Relaxed structures from a DFT study of Pd on Si's site in ZrSiO4 (I41/amd)

They can include metastable forms and reference structures, such as a clean host or a free molecule. Learned potentials proposed many of the starting structures, and made any amorphous part.

A periodic cell (O64PdSi15Zr16, charge -2), relaxed in DD-RSH-CAM:
96
Lattice="6.6226 -6.6226 5.988 6.6226 6.6226 5.988 -6.6226 -6.6226 5.988" pbc="T T T"
O -1.23 -1.626 2.698
O 1.202 -1.624 2.659
Si 0.002 -1.65 3.737
Zr 3.165 1.659 3.776
O 3.309 -2.857 4.161
O 3.299 -0.452 4.172
O 0.004 -2.889 4.79
O 0.071 -0.513 4.881
Zr 0 -4.974 5.235
Si 3.318 -1.659 5.237
O -4.462 -5.045 5.59
O 4.506 -4.932 5.64
O -2.085 -4.978 5.681
O 2.103 -4.958 5.685
O 4.526 1.656 5.682
O 2.113 1.628 5.78
O 2.13 -1.695 6.331
O 4.531 -1.653 6.298
Zr 6.656 -1.642 6.612
Si -3.324 -4.976 6.734
Si 3.329 -4.986 6.747
Zr 0.01 -1.671 6.721
Zr 6.612 5.107 6.696
O 6.928 -3.601 6.784
Si 3.349 1.643 6.78
O 6.55 -6.209 6.924
O -0.004 -6.175 7.134
O 0 -3.769 7.138
O 6.612 0.456 7.168
O 6.609 2.88 7.168
O -3.35 -6.176 7.812
O 3.302 -6.209 7.792
O 3.41 -3.788 7.837
O -3.348 -3.744 7.773
O 3.373 0.423 7.84
O 3.349 2.856 7.847
Zr -3.34 -8.256 8.229
Zr 3.318 -8.275 8.227
Si -0.024 -4.972 8.229
Pd 6.134 -4.488 8.228
Zr 3.325 -1.677 8.229
Si 6.621 1.673 8.23
O -1.23 -8.2 8.597
O 1.204 -8.228 8.591
O 5.438 -1.766 8.621
O -1.207 -1.701 8.612
O 1.226 -1.723 8.62
O 7.858 -1.652 8.667
O -1.231 -4.959 9.291
O 1.193 -4.964 9.291
O 5.418 1.65 9.321
O 7.823 1.652 9.324
O 7.859 -4.903 9.537
Si -0.012 -8.218 9.652
O 5.25 -5.282 9.675
Si 0.005 -1.7 9.68
Si 6.635 -1.681 9.712
Zr 3.32 1.639 9.739
Zr 3.29 -5.007 9.847
Zr 9.937 1.66 9.753
O 3.242 -7.105 10.146
O 9.947 -2.856 10.143
O 3.346 -0.481 10.128
O 3.306 -9.508 10.166
O 3.301 -2.882 10.161
O 9.949 -0.442 10.17
O -0.028 -9.447 10.648
O 0.02 -0.464 10.68
O 0.006 -7.031 10.758
O -0.006 -2.877 10.778
O 6.582 -2.858 10.818
O 6.604 -0.455 10.773
Zr 0.036 -11.602 11.224
Si 3.318 -8.292 11.224
Zr 6.63 -5.011 11.223
Zr -0.045 -4.928 11.223
Si 3.308 -1.669 11.223
Si 9.934 -1.662 11.223
O 2.057 -4.98 11.69
O 4.473 -4.943 11.798
O 4.534 -8.28 12.281
O 2.131 -8.217 12.301
O 4.506 -1.661 12.299
O 8.714 -1.676 12.277
O 11.128 -1.676 12.305
O 2.1 -1.649 12.287
Zr 6.611 -1.666 12.694
Si 3.245 -4.962 12.794
O 6.625 -6.199 13.169
O 6.619 -3.746 13.163
O 3.255 -6.177 13.855
O 3.226 -3.744 13.85
Zr 3.302 -8.292 14.22
Si 6.618 -4.969 14.217
O 5.395 -4.969 15.272
O 7.848 -4.977 15.266

A periodic cell (O64PdSi15Zr16, charge -3, net moment 1 μB), relaxed in DD-RSH-CAM with forces of up to 0.21 eV/Å left:
96
Lattice="6.6226 -6.6226 5.988 6.6226 6.6226 5.988 -6.6226 -6.6226 5.988" pbc="T T T"
O -1.218 -1.644 2.671
O 1.222 -1.624 2.709
Si -0.014 -1.661 3.741
O 1.407 1.187 3.767
Zr 3.283 1.627 3.87
O 3.306 -2.881 4.18
O 3.418 -0.485 4.164
O -0.006 -2.906 4.789
O -0.109 -0.542 4.9
Zr -0.012 -4.985 5.239
Si 3.306 -1.666 5.238
O 4.444 -5.011 5.594
O -4.51 -4.947 5.645
O -2.111 -4.969 5.68
O 2.071 -4.979 5.687
O 4.552 1.65 5.706
O 2.14 1.773 5.851
O 2.082 -1.646 6.285
O 4.483 -1.605 6.325
Zr 6.594 -1.67 6.607
Si 3.31 -4.973 6.741
Zr -0.018 -1.679 6.721
Zr 6.617 5.105 6.681
Si -3.333 -4.976 6.754
O 6.333 -3.566 6.761
Si 3.377 1.683 6.821
O 6.577 -6.259 6.893
O -0.007 -6.178 7.136
O -0.013 -3.774 7.142
O 6.61 0.456 7.162
O 6.623 2.872 7.177
O -3.308 -6.203 7.791
O 3.337 -6.184 7.802
O -3.327 -3.759 7.817
O 3.331 -3.744 7.781
O 3.355 0.45 7.863
O 3.417 2.885 7.893
Zr -3.328 -8.257 8.235
Zr 3.335 -8.253 8.234
Si 0.005 -4.979 8.236
Zr 3.326 -1.671 8.233
Si 6.613 1.661 8.231
Pd 7.228 -4.436 8.267
O -1.21 -8.214 8.581
O 1.226 -8.197 8.589
O -1.223 -1.714 8.617
O 1.212 -1.716 8.605
O 7.832 -1.658 8.649
O 5.385 -1.659 8.674
O -1.203 -4.979 9.302
O 1.214 -4.967 9.292
O 5.414 1.638 9.331
O 7.818 1.641 9.323
Si 0.005 -8.211 9.642
O 5.335 -4.983 9.571
Si 0 -1.707 9.673
Si 6.615 -1.681 9.71
Zr 9.916 1.645 9.746
Zr 3.45 -4.969 9.785
Zr 3.298 1.659 9.763
O 9.922 -0.465 10.147
O 3.304 -9.486 10.166
O 3.306 -7.083 10.16
O 3.294 -2.856 10.151
O 9.921 -2.868 10.151
O 3.29 -0.447 10.164
O 0.017 -9.448 10.615
O 0.001 -0.469 10.661
O -0.007 -7.034 10.756
O -0.002 -2.888 10.768
O 6.657 -2.862 10.815
O 6.618 -0.462 10.788
Si 3.301 -8.283 11.231
Zr 6.611 -5.029 11.193
Zr 0.024 -4.94 11.225
Si 3.303 -1.659 11.226
Si 9.925 -1.664 11.224
Zr -0.05 -11.598 11.266
O 2.077 -4.967 11.685
O 4.495 -4.986 11.792
O 2.091 -8.273 12.291
O 4.489 -8.301 12.321
O 2.109 -1.663 12.306
O 4.519 -1.675 12.28
O 8.727 -1.659 12.296
O 11.129 -1.675 12.287
Zr 6.624 -1.674 12.689
Si 3.257 -4.969 12.78
O 6.625 -6.199 13.171
O 6.601 -3.737 13.179
O 3.246 -6.189 13.84
O 3.256 -3.754 13.845
Zr 3.287 -8.295 14.222
Si 6.62 -4.967 14.223
O 5.386 -4.986 15.27
O 7.852 -4.966 15.268

A periodic cell (O64PdSi15Zr16, charge -4), relaxed in DD-RSH-CAM with forces of up to 0.12 eV/Å left:
96
Lattice="6.6226 -6.6226 5.988 6.6226 6.6226 5.988 -6.6226 -6.6226 5.988" pbc="T T T"
O -1.197 -1.649 2.701
O 1.244 -1.598 2.713
Si 0.019 -1.624 3.76
Zr 3.235 1.642 3.803
O 3.449 -0.444 4.137
O 3.256 -2.838 4.195
O 0.089 -2.86 4.822
O -0.076 -0.465 4.877
Si 3.301 -1.607 5.249
Zr 0.089 -4.981 5.253
O 2.146 -5.174 5.614
O -4.45 -4.979 5.658
O -2.054 -4.987 5.7
O 4.489 -4.873 5.707
O 4.587 1.639 5.716
O 2.192 1.665 5.816
O 2.074 -1.255 6.21
O 4.518 -1.695 6.312
Zr 0.083 -1.667 6.74
Zr 6.66 -1.746 6.694
Zr 6.654 5.094 6.703
Si -3.28 -4.977 6.76
Si 3.42 1.628 6.834
Si 3.318 -4.794 6.87
O 6.638 -6.273 6.959
O 6.772 -3.633 6.957
O 0.045 -6.181 7.189
O -0.068 -3.783 7.153
O 2.516 -3.402 7.154
O 6.66 0.448 7.183
O 6.655 2.869 7.185
O -3.291 -6.192 7.817
O 3.192 -6.152 7.841
O -3.305 -3.768 7.836
O 3.436 0.423 7.899
O 3.408 2.869 7.869
Zr 3.35 -8.24 8.24
Zr 3.37 -1.885 8.187
Si 6.666 1.658 8.244
Zr -3.299 -8.271 8.251
Si 0.022 -4.961 8.262
O 4.283 -4.093 8.255
O -1.181 -8.237 8.632
O 1.249 -8.239 8.645
O -1.183 -1.723 8.645
O 1.241 -1.678 8.628
O 5.457 -1.653 8.681
O 7.898 -1.666 8.712
Pd 6.071 -4.715 8.792
O -1.179 -4.971 9.333
O 1.246 -4.928 9.331
O 7.889 1.653 9.305
O 5.483 1.666 9.356
O 7.903 -5.055 9.587
Si 0.028 -8.232 9.704
Si 0.037 -1.694 9.701
Si 6.661 -1.679 9.748
Zr 3.377 -5.026 9.834
Zr 3.351 1.605 9.768
Zr 9.971 1.643 9.833
O 3.341 -9.506 10.177
O 3.366 -7.103 10.183
O 3.267 -2.888 10.195
O 9.976 -2.879 10.19
O 3.338 -0.454 10.211
O 10.013 -0.481 10.151
O 0.019 -9.452 10.714
O 0.029 -0.469 10.708
O 0.043 -7.035 10.784
O 0.036 -2.884 10.793
O 6.643 -0.447 10.814
O 6.681 -2.822 10.902
Si 3.328 -1.667 11.246
Si 9.963 -1.662 11.245
Si 3.364 -8.315 11.252
Zr 0.027 -4.954 11.268
Zr 6.747 -4.982 11.299
Zr 0.022 -11.585 11.397
O 2.131 -4.984 11.725
O 4.551 -4.982 11.68
O 2.16 -8.256 12.319
O 4.565 -8.317 12.323
O 2.142 -1.674 12.34
O 4.547 -1.683 12.311
O 8.753 -1.673 12.311
O 11.152 -1.65 12.329
Zr 6.651 -1.653 12.735
Si 3.356 -4.976 12.778
O 6.613 -6.19 13.233
O 6.648 -3.747 13.233
O 3.369 -6.195 13.832
O 3.362 -3.755 13.834
Zr 3.348 -8.298 14.236
Si 6.648 -4.971 14.3
O 7.895 -4.971 15.313
O 5.428 -4.962 15.356

A periodic cell (O64PdSi15Zr16, net moment 2 μB), relaxed in DD-RSH-CAM:
96
Lattice="6.6226 -6.6226 5.988 6.6226 6.6226 5.988 -6.6226 -6.6226 5.988" pbc="T T T"
O -1.186 -1.592 2.642
O 1.219 -1.639 2.685
Si 0 -1.641 3.747
Zr 3.348 1.636 3.786
O 3.321 -2.873 4.18
O 3.349 -0.456 4.163
O -0.01 -2.87 4.803
O -0.065 -0.468 4.861
Zr 0 -4.967 5.243
Si 3.311 -1.656 5.242
O 4.499 -5.033 5.623
O -4.501 -4.901 5.627
O -2.098 -4.956 5.681
O 2.097 -4.977 5.682
O 4.542 1.65 5.68
O 2.128 1.665 5.737
O 2.095 -1.646 6.305
O 4.511 -1.618 6.321
Si -3.325 -4.968 6.739
Si 3.326 -4.967 6.738
Zr -0.012 -1.671 6.725
Zr 6.604 -1.619 6.698
Zr 6.641 4.937 6.7
Si 3.345 1.661 6.776
O 6.869 -6.225 6.898
O 6.359 -3.703 6.896
O 0.002 -6.172 7.149
O -0.002 -3.763 7.148
O 6.621 0.452 7.169
O 6.626 2.862 7.17
O -3.324 -6.187 7.8
O 3.376 -6.152 7.843
O -3.378 -3.782 7.844
O 3.328 -3.748 7.799
O 3.341 0.453 7.846
O 3.361 2.878 7.836
Zr -3.309 -8.28 8.237
Zr 3.326 -8.263 8.236
Si 0.001 -4.967 8.225
Pd 6.638 -4.951 8.236
Zr 3.31 -1.654 8.237
Si 6.623 1.657 8.247
O -1.203 -8.249 8.626
O 1.222 -8.229 8.636
O -1.222 -1.704 8.637
O 1.202 -1.686 8.627
O 7.807 -1.724 8.628
O 5.402 -1.669 8.673
O -1.203 -4.969 9.304
O 1.206 -4.963 9.303
O 5.418 1.658 9.324
O 7.827 1.654 9.324
O 7.887 -5.229 9.576
O 5.365 -4.72 9.574
Si 0.005 -8.245 9.697
Si -0.005 -1.689 9.698
Si 6.622 -1.67 9.734
Zr 9.919 1.643 9.748
Zr 3.326 1.668 9.747
Zr 3.281 -4.949 9.773
O 3.33 -9.462 10.138
O 9.914 -0.473 10.137
O 3.314 -7.051 10.169
O 3.275 -2.855 10.15
O 9.933 -2.884 10.17
O 3.3 -0.438 10.169
O 0.01 -9.462 10.736
O -0.009 -0.469 10.736
O -0.005 -7.047 10.793
O 0.006 -2.885 10.794
O 6.688 -2.845 10.846
O 6.634 -0.442 10.792
Zr -0.001 -11.59 11.138
Si 3.303 -8.27 11.23
Zr 0.002 -4.965 11.231
Si 3.312 -1.655 11.23
Si 9.942 -1.664 11.23
Zr 6.622 -4.968 11.323
O 2.082 -4.961 11.667
O 4.498 -4.977 11.725
O 2.084 -8.28 12.292
O 4.495 -8.298 12.323
O 2.113 -1.692 12.311
O 4.529 -1.666 12.292
O 11.162 -1.653 12.292
O 8.751 -1.637 12.322
Zr 6.636 -1.641 12.713
Si 3.279 -4.972 12.762
O 6.618 -6.185 13.169
O 6.628 -3.75 13.168
O 3.263 -6.189 13.824
O 3.282 -3.765 13.834
Zr 3.296 -8.294 14.224
Si 6.623 -4.967 14.224
O 5.405 -4.972 15.28
O 7.84 -4.962 15.281

A periodic cell (O64PdSi15Zr16), relaxed in DD-RSH-CAM:
96
Lattice="6.6226 -6.6226 5.988 6.6226 6.6226 5.988 -6.6226 -6.6226 5.988" pbc="T T T"
O -1.192 -1.596 2.65
O 1.209 -1.613 2.672
Si 0 -1.638 3.747
Zr 3.343 1.649 3.789
O 3.312 -2.859 4.168
O 3.335 -0.444 4.172
O -0.004 -2.873 4.798
O -0.03 -0.474 4.87
Zr 0 -4.967 5.242
Si 3.314 -1.653 5.243
O 4.494 -4.997 5.615
O -4.496 -4.938 5.619
O -2.095 -4.962 5.687
O 2.095 -4.971 5.686
O 4.548 1.653 5.68
O 2.136 1.661 5.75
O 2.108 -1.655 6.317
O 4.523 -1.633 6.313
Si -3.329 -4.968 6.738
Si 3.329 -4.967 6.738
Zr -0.005 -1.675 6.723
Zr 6.616 -1.625 6.696
Zr 6.628 4.941 6.701
Si 3.355 1.658 6.781
O 6.718 -6.196 6.865
O 6.509 -3.73 6.858
O 0.001 -6.17 7.147
O 0 -3.764 7.147
O 6.623 0.45 7.171
O 6.624 2.864 7.172
O -3.352 -6.176 7.814
O 3.372 -6.16 7.835
O -3.374 -3.776 7.836
O 3.355 -3.759 7.813
O 3.359 0.445 7.846
O 3.368 2.874 7.843
Zr -3.318 -8.271 8.235
Zr 3.325 -8.265 8.236
Si 0.002 -4.967 8.226
Pd 6.637 -4.953 8.236
Zr 3.318 -1.663 8.236
Si 6.623 1.657 8.248
O -1.21 -8.231 8.626
O 1.219 -8.222 8.63
O -1.218 -1.711 8.632
O 1.211 -1.702 8.628
O 7.814 -1.718 8.637
O 5.414 -1.697 8.659
O -1.206 -4.967 9.301
O 1.209 -4.966 9.301
O 5.419 1.656 9.326
O 7.826 1.656 9.325
O 7.86 -5.081 9.615
O 5.394 -4.872 9.608
Si 0.003 -8.235 9.692
Si -0.002 -1.697 9.694
Si 6.622 -1.673 9.734
Zr 9.915 1.651 9.75
Zr 3.285 -4.961 9.772
Zr 3.33 1.661 9.752
O 3.324 -9.468 10.143
O 9.92 -0.467 10.142
O 3.305 -7.056 10.168
O 3.291 -2.867 10.159
O 9.94 -2.879 10.168
O 3.31 -0.452 10.156
O 0.006 -9.454 10.723
O -0.005 -0.479 10.727
O -0.003 -7.042 10.793
O 0.003 -2.889 10.795
O 6.628 -0.44 10.786
O 6.652 -2.841 10.854
Zr -0.002 -11.589 11.117
Si 3.306 -8.273 11.231
Zr 0.002 -4.965 11.23
Si 3.309 -1.658 11.231
Si 9.94 -1.662 11.23
Zr 6.623 -4.97 11.344
O 2.078 -4.964 11.666
O 4.488 -4.972 11.734
O 2.088 -8.272 12.293
O 4.5 -8.292 12.319
O 2.099 -1.677 12.301
O 4.515 -1.657 12.304
O 11.157 -1.662 12.293
O 8.745 -1.643 12.318
Zr 6.628 -1.637 12.709
Si 3.271 -4.969 12.767
O 6.622 -6.191 13.178
O 6.625 -3.743 13.177
O 3.257 -6.186 13.829
O 3.266 -3.756 13.833
Zr 3.298 -8.292 14.224
Si 6.623 -4.967 14.224
O 5.399 -4.968 15.271
O 7.847 -4.965 15.272

A periodic cell (O64PdSi15Zr16, charge +1, net moment 3 μB), relaxed in DD-RSH-CAM with forces of up to 0.11 eV/Å left:
96
Lattice="6.6226 -6.6226 5.988 6.6226 6.6226 5.988 -6.6226 -6.6226 5.988" pbc="T T T"
O -1.177 -1.578 2.634
O 1.226 -1.639 2.676
Si 0.008 -1.641 3.739
Zr 3.42 1.631 3.781
O 3.326 -2.869 4.175
O 3.342 -0.447 4.166
O -0.011 -2.861 4.804
O -0.034 -0.445 4.837
Zr -0.001 -4.972 5.24
Si 3.314 -1.657 5.24
O 4.526 -5.004 5.643
O -4.516 -4.886 5.632
O -2.104 -4.955 5.678
O 2.11 -4.981 5.676
O 2.125 1.675 5.705
O 4.547 1.651 5.673
O 2.102 -1.644 6.305
O 4.524 -1.629 6.314
Si -3.331 -4.97 6.737
Si 3.329 -4.962 6.742
Zr -0.008 -1.683 6.719
Zr 6.602 -1.551 6.699
Zr 6.649 4.917 6.694
Si 3.334 1.664 6.761
O 6.919 -6.226 6.872
O 6.214 -3.744 6.929
O 0.011 -6.175 7.145
O 0.005 -3.768 7.141
O 6.624 0.462 7.169
O 6.631 2.862 7.166
O -3.309 -6.187 7.802
O 3.393 -6.147 7.846
O 3.332 -3.745 7.804
O 3.337 0.455 7.832
O 3.355 2.877 7.828
O -3.396 -3.795 7.858
Zr -3.3 -8.286 8.229
Zr 3.33 -8.263 8.234
Pd 6.517 -5.076 8.234
Si 0.016 -4.97 8.216
Zr 3.308 -1.649 8.239
Si 6.623 1.668 8.252
O -1.196 -8.256 8.636
O 1.225 -8.239 8.64
O -1.221 -1.721 8.628
O 1.202 -1.693 8.617
O 7.799 -1.744 8.61
O 5.406 -1.658 8.666
O -1.19 -4.969 9.3
O 1.21 -4.962 9.302
O 5.418 1.663 9.323
O 7.825 1.657 9.327
O 7.849 -5.379 9.539
O 5.367 -4.674 9.596
Si 0.013 -8.259 9.708
Si -0.005 -1.7 9.686
Si 6.624 -1.679 9.731
Zr 9.91 1.644 9.749
Zr 3.335 1.672 9.742
Zr 3.265 -4.944 9.774
O 3.331 -9.46 10.132
O 9.922 -0.475 10.137
O 3.317 -7.046 10.17
O 3.279 -2.854 10.151
O 9.93 -2.891 10.166
O 3.3 -0.434 10.165
O -0.01 -0.478 10.72
O 0.023 -9.468 10.763
O -0.001 -7.046 10.795
O 0.009 -2.892 10.787
O 6.708 -2.864 10.836
O 6.639 -0.451 10.79
Zr 0.01 -11.625 11.089
Si 3.303 -8.27 11.227
Zr 0.011 -4.959 11.228
Si 3.319 -1.651 11.228
Si 9.946 -1.667 11.229
Zr 6.591 -4.961 11.368
O 2.079 -4.961 11.669
O 4.492 -4.981 11.736
O 2.079 -8.286 12.29
O 4.496 -8.294 12.319
O 2.116 -1.691 12.305
O 4.537 -1.671 12.291
O 11.17 -1.654 12.286
O 8.756 -1.64 12.324
Zr 6.643 -1.636 12.714
Si 3.271 -4.976 12.77
O 6.61 -6.19 13.166
O 6.622 -3.753 13.173
O 3.25 -6.192 13.828
O 3.278 -3.769 13.839
Zr 3.301 -8.292 14.222
Si 6.618 -4.975 14.222
O 5.403 -4.983 15.278
O 7.84 -4.972 15.271

A periodic cell (O64PdSi15Zr16, charge +1, net moment 1 μB), relaxed in DD-RSH-CAM with forces of up to 0.16 eV/Å left:
96
Lattice="6.6226 -6.6226 5.988 6.6226 6.6226 5.988 -6.6226 -6.6226 5.988" pbc="T T T"
O -1.177 -1.568 2.638
O 1.222 -1.64 2.673
Si 0.01 -1.636 3.742
Zr 3.407 1.64 3.769
O 3.324 -2.866 4.173
O 3.339 -0.444 4.166
O -0.01 -2.86 4.804
O -0.027 -0.447 4.847
Zr 0 -4.971 5.239
Si 3.319 -1.656 5.24
O 4.52 -5.003 5.636
O -4.511 -4.895 5.628
O -2.102 -4.956 5.674
O 2.107 -4.981 5.676
O 2.12 1.661 5.691
O 4.541 1.65 5.67
O 2.108 -1.647 6.308
O 4.531 -1.641 6.314
Si -3.328 -4.969 6.734
Si 3.33 -4.964 6.739
Zr -0.003 -1.68 6.721
Zr 6.615 -1.557 6.708
Zr 6.645 4.911 6.698
Si 3.329 1.658 6.755
O 6.896 -6.218 6.875
O 6.304 -3.76 6.945
O 0.004 -6.177 7.145
O 0.002 -3.768 7.139
O 6.624 0.461 7.169
O 6.623 2.86 7.167
O -3.311 -6.186 7.801
O 3.391 -6.151 7.843
O 3.329 -3.75 7.808
O 3.334 0.449 7.826
O 3.347 2.873 7.821
O -3.386 -3.79 7.851
Zr -3.304 -8.285 8.232
Zr 3.326 -8.266 8.234
Si 0.007 -4.97 8.214
Pd 6.542 -5.039 8.239
Zr 3.309 -1.655 8.237
Si 6.622 1.666 8.253
O -1.2 -8.259 8.64
O 1.222 -8.242 8.645
O -1.218 -1.717 8.632
O 1.205 -1.696 8.621
O 7.804 -1.736 8.617
O 5.409 -1.666 8.665
O -1.196 -4.967 9.299
O 1.201 -4.966 9.301
O 5.416 1.66 9.322
O 7.824 1.657 9.329
O 7.844 -5.293 9.504
O 5.358 -4.723 9.597
Si 0.008 -8.26 9.712
Si -0.002 -1.699 9.691
Si 6.624 -1.678 9.733
Zr 9.913 1.647 9.749
Zr 3.332 1.668 9.737
Zr 3.245 -4.951 9.774
O 3.334 -9.462 10.131
O 9.924 -0.473 10.138
O 3.309 -7.048 10.17
O 3.283 -2.86 10.153
O 9.931 -2.888 10.165
O 3.304 -0.439 10.162
O -0.005 -0.477 10.728
O 0.015 -9.467 10.775
O -0.001 -7.047 10.799
O 0.009 -2.892 10.791
O 6.692 -2.867 10.835
O 6.639 -0.453 10.793
Zr 0.01 -11.619 11.092
Si 3.306 -8.272 11.227
Zr 0.001 -4.961 11.229
Si 3.318 -1.654 11.228
Si 9.945 -1.666 11.229
Zr 6.597 -4.963 11.368
O 2.075 -4.962 11.667
O 4.492 -4.976 11.733
O 2.084 -8.287 12.292
O 4.5 -8.292 12.318
O 2.113 -1.687 12.305
O 4.534 -1.67 12.293
O 11.168 -1.658 12.289
O 8.752 -1.641 12.323
Zr 6.639 -1.639 12.719
Si 3.27 -4.973 12.768
O 6.615 -6.188 13.168
O 6.626 -3.755 13.171
O 3.25 -6.19 13.826
O 3.273 -3.766 13.837
Zr 3.306 -8.289 14.223
Si 6.619 -4.973 14.224
O 5.404 -4.979 15.277
O 7.84 -4.97 15.273

A periodic cell (O64PdSi15Zr16, charge -3, net moment 1 μB), relaxed in HSE06 with forces of up to 0.20 eV/Å left:
96
Lattice="6.6226 -6.6226 5.988 6.6226 6.6226 5.988 -6.6226 -6.6226 5.988" pbc="T T T"
O -1.224 -1.645 2.669
O 1.228 -1.634 2.708
Si -0.015 -1.663 3.743
O 1.399 1.139 3.732
Zr 3.273 1.631 3.842
O 3.31 -2.889 4.183
O 3.423 -0.478 4.157
O -0.006 -2.913 4.793
O -0.119 -0.539 4.903
Zr -0.016 -4.988 5.239
Si 3.31 -1.661 5.238
O 4.446 -5.028 5.59
O -4.52 -4.937 5.646
O -2.109 -4.971 5.674
O 2.063 -4.977 5.685
O 4.55 1.655 5.695
O 2.117 1.764 5.829
O 2.075 -1.644 6.284
O 4.491 -1.591 6.328
Zr 6.598 -1.674 6.63
Si 3.308 -4.974 6.74
Zr -0.019 -1.676 6.73
Zr 6.62 5.108 6.694
Si -3.336 -4.973 6.754
O 6.271 -3.573 6.794
Si 3.364 1.683 6.805
O 6.585 -6.246 6.931
O -0.009 -6.188 7.138
O -0.014 -3.769 7.145
O 6.605 0.452 7.159
O 6.622 2.885 7.175
O -3.302 -6.207 7.792
O 3.332 -6.189 7.805
O -3.299 -3.748 7.817
O 3.329 -3.736 7.78
O 3.347 0.445 7.853
O 3.404 2.894 7.878
Zr -3.321 -8.264 8.236
Zr 3.332 -8.256 8.233
Si 0.007 -4.981 8.239
Zr 3.322 -1.663 8.231
Si 6.611 1.665 8.229
Pd 7.238 -4.42 8.271
O -1.214 -8.23 8.595
O 1.234 -8.201 8.598
O -1.23 -1.707 8.627
O 1.221 -1.71 8.613
O 7.84 -1.638 8.647
O 5.381 -1.65 8.673
O -1.208 -4.985 9.306
O 1.227 -4.968 9.292
O 5.403 1.641 9.328
O 7.824 1.641 9.321
O 5.347 -4.985 9.535
Si 0.01 -8.224 9.657
Si 0.002 -1.699 9.683
Si 6.617 -1.683 9.711
Zr 9.918 1.644 9.737
Zr 3.453 -4.967 9.773
Zr 3.292 1.66 9.753
O 3.296 -2.862 10.148
O 9.918 -2.873 10.149
O 9.919 -0.457 10.144
O 3.308 -9.492 10.162
O 3.303 -7.073 10.161
O 3.29 -0.437 10.165
O 0.037 -9.47 10.637
O 0.003 -0.452 10.676
O -0.004 -7.036 10.767
O 0 -2.889 10.774
O 6.658 -2.87 10.818
O 6.618 -0.457 10.791
Si 3.302 -8.282 11.231
Zr 6.615 -5.031 11.182
Zr 0.021 -4.941 11.225
Si 3.304 -1.659 11.227
Si 9.927 -1.664 11.224
Zr -0.053 -11.596 11.276
O 2.075 -4.966 11.679
O 4.512 -4.979 11.776
O 2.087 -8.282 12.297
O 4.499 -8.301 12.321
O 2.103 -1.663 12.309
O 4.528 -1.675 12.283
O 8.72 -1.656 12.297
O 11.138 -1.671 12.289
Zr 6.624 -1.678 12.697
Si 3.265 -4.967 12.77
O 6.624 -6.209 13.171
O 6.605 -3.731 13.177
O 3.255 -6.195 13.83
O 3.261 -3.746 13.838
Zr 3.296 -8.289 14.222
Si 6.62 -4.969 14.222
O 5.379 -4.982 15.271
O 7.859 -4.968 15.268

A periodic cell (O64PdSi15Zr16, charge -3, net moment 1 μB), relaxed in DD-RSH-CAM with forces of up to 0.17 eV/Å left:
96
Lattice="6.6226 -6.6226 5.988 6.6226 6.6226 5.988 -6.6226 -6.6226 5.988" pbc="T T T"
O -1.218 -1.64 2.675
O 1.222 -1.627 2.705
Si -0.012 -1.66 3.74
O 1.406 1.241 3.754
Zr 3.289 1.627 3.873
O 3.311 -2.881 4.183
O 3.4 -0.483 4.164
O -0.008 -2.904 4.789
O -0.085 -0.536 4.896
Zr -0.013 -4.984 5.24
Si 3.304 -1.665 5.239
O 4.439 -5.027 5.589
O -4.513 -4.943 5.646
O -2.114 -4.97 5.679
O 2.068 -4.977 5.688
O 4.554 1.649 5.708
O 2.141 1.742 5.855
O 2.084 -1.652 6.291
O 4.485 -1.591 6.321
Zr 6.594 -1.673 6.606
Si 3.309 -4.976 6.74
O 6.283 -3.565 6.746
Zr -0.015 -1.679 6.721
Zr 6.617 5.105 6.683
Si -3.335 -4.975 6.755
Si 3.38 1.675 6.825
O 6.582 -6.258 6.895
O -0.009 -6.176 7.135
O -0.014 -3.774 7.143
O 6.611 0.454 7.163
O 6.623 2.871 7.177
O -3.31 -6.205 7.789
O 3.334 -6.186 7.802
O -3.322 -3.757 7.817
O 3.336 -3.745 7.779
O 3.364 0.447 7.871
O 3.413 2.884 7.89
Zr -3.328 -8.258 8.236
Zr 3.336 -8.253 8.234
Si 0.005 -4.978 8.237
Pd 7.206 -4.419 8.246
Zr 3.329 -1.673 8.232
Si 6.613 1.66 8.231
O -1.21 -8.215 8.586
O 1.227 -8.19 8.584
O -1.223 -1.716 8.617
O 1.212 -1.715 8.607
O 7.834 -1.661 8.65
O 5.385 -1.659 8.676
O -1.203 -4.979 9.302
O 1.215 -4.967 9.292
O 5.415 1.64 9.332
O 7.817 1.641 9.324
Si 0.011 -8.21 9.641
O 5.334 -4.993 9.571
Si -0.001 -1.708 9.674
Si 6.616 -1.682 9.71
Zr 9.913 1.644 9.748
Zr 3.45 -4.972 9.783
Zr 3.298 1.658 9.765
O 9.92 -0.468 10.144
O 3.305 -9.486 10.164
O 3.301 -7.083 10.162
O 3.295 -2.857 10.151
O 9.926 -2.871 10.156
O 3.29 -0.448 10.168
O 0.04 -9.448 10.611
O -0.003 -0.471 10.662
O -0.005 -7.035 10.757
O -0.001 -2.888 10.769
O 6.655 -2.861 10.817
O 6.619 -0.462 10.788
Si 3.301 -8.284 11.231
Zr 6.614 -5.025 11.192
Zr 0.026 -4.941 11.226
Si 3.304 -1.661 11.227
Si 9.927 -1.665 11.224
Zr -0.054 -11.598 11.264
O 2.078 -4.968 11.686
O 4.495 -4.98 11.792
O 2.093 -8.278 12.294
O 4.493 -8.296 12.317
O 2.11 -1.667 12.307
O 4.52 -1.678 12.282
O 8.727 -1.661 12.294
O 11.13 -1.674 12.289
Zr 6.625 -1.671 12.69
Si 3.258 -4.969 12.781
O 6.619 -6.2 13.171
O 6.606 -3.737 13.179
O 3.248 -6.189 13.84
O 3.255 -3.755 13.847
Zr 3.289 -8.298 14.222
Si 6.621 -4.968 14.222
O 5.388 -4.982 15.271
O 7.852 -4.972 15.267
